Pb2Cu(OH)2Br3 (I41/acd): theory against experiment

Volume. Experiment gives 19.89 Å³/atom (298 K, diffraction). Calculations give 19.66 Å³/atom with r2SCAN+rVV10.